{"formula": "TaO2F", "sg": "P42/mmc", "case": "at 4.5 GPa", "xc": "DFT-PBE", "a [angstrom]": 3.946, "c lattice constant [angstrom]": 7.718, "mass density [g/cm³]": 6.411, "mean distance to the closest neighbouring atom [angstrom]": 1.951, "shortest bond length from Ta to its first coordination sphere [angstrom]": 1.929, "longest Ta–neighbour distance in the first coordination sphere [angstrom]": 1.973}
{"formula": "Ca-Hg-Sn compound CaHgSn2", "sg": "P4/mmm", "xc": "DFT-PBE", "mass density [g/cm³]": 7.498, "mean distance to the closest neighbouring atom [angstrom]": 3.332, "a [angstrom]": 4.712, "c lattice constant [angstrom]": 4.770, "mean distance d_avg of the 12 nearest atoms from the Hg site [angstrom]": 3.345}
{"formula": "cubic perovskite PZO", "xc": "HSE06@PBE", "calculated bandgap [eV]": 3.5}
{"formula": "4H-ZnS", "sg": "P63mc", "xc": "PET-MAD-S 1.6 (machine-learned potential)", "V/N [Å3/atom]": 20, "experimental value": "volume 19.81 Å³/atom (4-layer polytype, diffraction)"}